First-principles data

Mo₃ReTe₈ (Pmm2) was studied in r²SCAN+rVV10, where its near-Fermi-level density of states (DOS, window half-width ≈ 0.4 eV) equals 0.217 states/eV per atom. Within mBJ, PbZnO₂ (P4mm) (+1.2% uniaxial strain along [110]) is found to have an electron effective mass of 0.74 m₀. Within MACE-MPA-0 (machine-learned potential), Mg₂Ni (Fm3̄m) is found to have an enthalpy of formation of 0.0 eV/atom. Measurements on Mg2Ni (P6222) find a formation enthalpy of -0.179 eV/atom. Na₂NiO₂ (I4/mmm) was studied in PET-OMat-S (machine-learned potential) (remark: not the ground state), where its lowest q = 0 optical phonon frequency ν_opt (minus sign if imaginary) equals 123.7 1/cm. A sheet of SnO (+2% biaxial strain in its plane) was studied in DFT (PBEsol) (remark: without LO-TO splitting), where its highest-frequency Γ mode without LO–TO splitting equals 505 1/cm. Within DFT (PBEsol), HfWN2 (C2/m) is found to have a mean distance between the tungsten site and the 6 closest atoms of 2.208 angstrom. HfO₂ (P4₂/nmc) (+1% biaxial strain in the (001) plane) was studied in PET-OMAD-S (machine-learned potential), where its volume per atom equals 11 Å^3/atom. Experimentally, unstrained HfO2 (P21/c) has a volume of 11.53 Å³/atom (diffraction). Within DFT (LDA), CsRbLiInCl₆ (F4̄3m) is found to have a calculated VBM–CBM gap of 2.6 eV. Within DFT (PBE), InYO₃ (P3m1) (remark: without LO-TO splitting) is found to have a highest-frequency Γ mode without LO–TO splitting of 484 1/cm. Measurements on InYO3 (P63cm) find a highest zone-centre phonon of 611 cm⁻¹ (powder, 295 K, Raman). Within MACE-MPA-0 (machine-learned potential), InGaBN3 (Cm) is found to have an enthalpy of formation of -0.3 eV/atom. Within DFT (PBEsol), CuZnCr₄O₈ (I4̄m2) is found to have a total magnetic moment per atom of 0.0 μB per atom. Within WC, InP (+2% uniaxial strain along [111]) is found to have a directionally averaged hole effective mass (harmonic mean) of 0.093 m₀. When unstrained InP (F-43m) is measured, the hole mass is 0.56 m_e (300 K). RuCoNi2Si8 (P4/mmm) was studied in DFT (r2SCAN), where its near-Fermi-level density of states (DOS, window half-width ≈ 0.4 eV) equals 0.297 states/eV per atom. ZnGeN₂ (Pna2₁) (on the lattice of ZnSiN2) was studied in DFT (PBEsol), where its calculated smallest valence-to-conduction band gap at the same k-point equals 2.385 eV. Experimentally, unstrained ZnGeN2 (Pna21) has a band gap of 3.2 eV (powder, diffuse reflectance at room temperature). A sheet of GeSe (-2% biaxial strain in its plane) was studied in DFT (PBEsol) (remark: doubtful: the k-points may have missed a band edge, or a crossing of bands), where its IP equals 4.0 eV. Mo₂S₂SeTe (P3m1) was studied in DFT (PBE) (remark: doubtful: it includes the strain energy of another functional's geometry), where its enthalpy of formation equals -0.6 eV/atom. Within DFT (r2SCAN), Ta3WMo4N4 (P4mm) (+0.75% biaxial strain in the (001) plane) is found to have a near-Fermi-level density of states (DOS, window half-width ≈ 0.4 eV) of 0.303 states/eV per atom. Within HSE06@PBE, rutile GeO₂ (+2% biaxial strain in the (001) plane) is found to have a calculated VBM–CBM gap of 3.1 eV. In the lab, unstrained GeO2 (rutile, P42/mnm) shows a band gap of 4.68 eV. Al₂B₃N₂P₃ (Cm) was studied in DFT (LDA), where its a equals 19.31 angstrom, its cell length b equals 3.004 angstrom, its unit-cell edge length c equals 4.096 angstrom, its density equals 2.957 g/cm^3, its mean NN distance equals 1.764 angstrom and its conventional unit cell angle β equals 101.4 deg. Within DFT (PBE), CoNiF4 (Cmmm) (remark: doubtful: the run may have ended in a false, metastable or unconverged electronic or spin state) is found to have a lowest q = 0 optical phonon frequency ν_opt (minus sign if imaginary) of 78.74 1/cm. Within HSEsol, Pb₂HfTiO₆ (P4/mmm) (remark: doubtful: the step to a band edge, which was taken from another method's bands, may not hold here) is found to have a calculated smallest valence-to-conduction band gap at the same k-point of 3.547 eV. half-Heusler LiInSn (F4̄3m) was studied in DFT (PBE), where its enthalpy of formation equals -0.2 eV/atom. Within HSE06@PBE, ordered Mg₀.₅Zn₀.₅Se (R3m) (+1% uniaxial strain along [11-20]) is found to have a calculated smallest valence-to-conduction band gap at the same k-point of 2.593 eV. Ta₂Si₃C₄Ge (P3m1) was studied in rev-vdW-DF2, where its enthalpy of formation equals 0.0 eV/atom.